Simulation summary

At the PBEsol level, a TiMnIrSn(110) slab (F$\bar{4}$3m) (film thickness 4.4 Å) (remark: doubtful) shows a magnetic moment of 0.6 μB per atom.
At the PBEsol level, a LaSO(110) slab (Cmce) (film thickness 10.7 Å) shows a surface formation energy of 1.0 J/m².
According to BEEF-vdW, a WPtCu(100) slab (P4/nmm) (film thickness 6.9 Å) (remark: doubtful: it includes the strain energy of another functional's geometry) has a surface formation energy of 2.4 J/m².
According to HSE12s, a (0001) film of Sc$_6$Sn$_2$O (~10 Å thick, indexed on the ordered crystal's axes) has a work function of 3.9 eV.
At the PBEsol level, HfZr3S6Se2 (Cm) (remark: doubtful: it includes the strain energy of another functional's geometry) shows a formation enthalpy of -1.6 eV per atom.
According to PET-OMat-S (machine-learned potential), Ru5Ir (P-62m) has a volume per atom of 14 A^3/atom.
At the EV93 level, a SrMnGe(100) slab (P4/nmm) (film thickness 9.9 Å) shows a magnetic moment of 0.8 μB per atom.
According to PBEsol, a HfAlC$_2$(110) slab (P4/mmm) (film thickness 13.5 Å) has a work function of 4.3 eV.
According to MS-PBEl, zinc on the silver site in BaMg$_2$AgIn (I4mm) (11.1% Zn substitution) has an average DOS within approximately ±0.4 eV of the Fermi level of 0.670 states/eV per atom.
According to MACE-MPA-0 (machine-learned potential), Ti$_4$MnIr (P4/mmm) (remark: without LO-TO splitting) has a maximum zone-center phonon frequency (no LO-TO splitting) of 304 cm^-1.
According to r²SCAN, neutral interstitial krypton in MgY$_2$Pd$_3$Al$_4$ (P$\bar{4}$m2) (pure-element reservoirs, 30-atom supercell) has a defect formation enthalpy ΔH$_f$ of 5.2 eV.
At the r2SCAN+D3(BJ)-ATM level, sulfur on the fluorine site (next to 1 Al) in Na$_2$MgAlF$_7$ weberite (1 out of 28) shows a total spin moment m$_s$ of the cell of 1 Bohr magnetons and a maximum spin magnetic moment on a single atom of 0.631 Bohr magnetons.
At the PBEsol level, Bi substituting for Sc in SrSc2O4 (Cmcm) (1 in 12) shows an energy of substitution of 6.6 eV.
According to HSE06+D3, NbSe$_2$Cl$_2$ (P$\bar{1}$) has an a of 6.326 angstrom, a lattice parameter b of 6.503 angstrom, a unit cell dimension c of 7.415 angstrom, a mass density of 4.460 g cm⁻³, an average nearest-neighbour interatomic distance of 2.457 angstrom and an average spacing between adjacent layers of 6.664 angstrom. In the lab, NbSe2Cl2 (P-1) shows a = 6.35, b = 6.538, c = 7.261 Å (diffraction structure determination, on the paper's own axes).
At the LAK level, sulfur on the nitrogen site (site 3 of 4) in Ta$_3$Nb$_4$C$_3$N$_4$ (P3m1) (8.33% S substitution) shows an average DOS within approximately ±0.4 eV of the Fermi level of 0.415 states/eV per atom.
At the HSE06 level, CoAuIn (P3m1) (remark: doubtful: it includes the strain energy of another functional's geometry) shows a formation enthalpy of 0.0 eV per atom.
At the r²SCAN level, MnAg6Pt2 (Immm) shows a magnetic moment of 0.5 μB per atom.
At the LAK level, tin on the molybdenum site (site 2 of 2) in beta-MgMoO$_4$ (C2/m) (1 out of 4) shows a total spin moment m$_s$ of the cell of 2 Bohr magnetons and a maximum spin magnetic moment on a single atom of 0.635 Bohr magnetons.
At the PBEsol+SOC level, a PbFCl-type GdOCl(100) slab (film thickness 5.8 Å) shows a magnetic moment of 2.3 μB per atom.
According to PBEsol+DMFT, PtCoNi$_2$Si$_2$ (P4mm) has a maximum PM-phase persistent d-shell moment of 0.386 Bohr magnetons, a highest instantaneous on-site magnetic moment of the d electrons of 1.409 Bohr magnetons and a mass enhancement m*/m of 1.528.
At the MS0 level, gallium on the germanium site in GeO$_2$ (Pnma) (1 out of 8) shows a computed largest gap near E$_F$ of 3.114 eV and a computed energy separation between the highest filled and lowest empty states of 0.000 eV. When undoped GeO2 (rutile, P42/mnm) is measured, the band gap is 4.68 eV (10 K, optical absorption).
At the HSE06 level, Mg$_3$SnSTe$_3$ (Cm) shows a formation enthalpy of -0.8 eV per atom.
According to r²SCAN, molybdenum on the zirconium site in Al$_4$Zr$_2$C$_5$ (C2/m) (1 out of 6) has an average DOS within approximately ±0.4 eV of the Fermi level of 0.185 states/eV per atom.
At the MACE-MPA-0 (machine-learned potential) level, Sc$_6$AlN$_7$ (I4/mmm) shows a formation enthalpy of -1.8 eV per atom.